Computed values

| Compound | Symmetry | Case | observed | Method | Result |
|---|---|---|---|---|---|
| Cd2GeO4 | Pnma | start: r²SCAN | optical gap 3.15 eV (taken as an indirect transition, at an unstated temperature, from photoelectrolysis spectra) | GW (G0W0 from r²SCAN) | calculated band gap 3.66 eV |
| Sn5Te6 | R-3m | - | - | r²SCAN+rVV10 | volume 31.8 Å³ per atom |
| Zn2MnTa2O8 | C2/c | - | - | r2SCAN meta-GGA | largest atomic moment 4.17 μB; magnetisation 0.00 T; lead of parallel spins over the best other order -9 meV per magnetic atom |
| LiMgIrGa | F-43m | point defect V_Li[0] | - | r2SCAN meta-GGA | change of the net moment by a vacancy 0.00 μB |